DFT results

| compound | symmetry | case | method | result | observed |
|---|---|---|---|---|---|
| rhombohedral Cd₃Zn₃Co₂Mg₄ | R-3m, #166 | (1+1) SL | MACE-MPA-0 (machine-learned potential) | C44 35.91 GPa; Voigt-Reuss-Hill Poisson ratio ν_VRH 0.294; aggregate compressional wave velocity VP 4.497 km/s; transverse sound velocity vt of the polycrystalline aggregate 2.429 km/s; elastic Debye temperature θD 308.0 K | - |
| cadmoselite (cadmium selenide) | - | - | Stillinger-Weber (force field) | C44 28.93 GPa; Voigt-Reuss-Hill Poisson ratio ν_VRH 0.255; aggregate compressional wave velocity VP 4.073 km/s; transverse sound velocity vt of the polycrystalline aggregate 2.335 km/s; elastic Debye temperature θD 255.3 K | C44 = 13.15 GPa (single crystal, 300 K), Poisson's ratio = 0.37, longitudinal speed of sound = 3.68 km/s (polycrystal, 295 K, ultrasonic pulse-echo), transverse speed of sound = 1.54 km/s (single crystal, 300 K, piezoelectrically active shear mode), Debye temperature = 181 K |
| trigonal SnZn₃Co₂MgSi | P3m1, #156 | (1+1) SL | MACE-MPA-0 (machine-learned potential) | C44 50.73 GPa; highest zone-center phonon frequency of the computed cell 296.6 cm⁻¹; Voigt-Reuss-Hill Poisson ratio ν_VRH 0.303; aggregate compressional wave velocity VP 5.335 km/s; transverse sound velocity vt of the polycrystalline aggregate 2.836 km/s; elastic Debye temperature θD 381.7 K | - |
| tetragonal Ga₄Pt₄YLa | P4/nmm, #129 | (2+2) SL | SevenNet-0 (machine-learned potential) | C44 3.18 GPa; Voigt-Reuss-Hill Poisson ratio ν_VRH 0.479; aggregate compressional wave velocity VP 3.195 km/s; transverse sound velocity vt of the polycrystalline aggregate 0.641 km/s; elastic Debye temperature θD 81.26 K | - |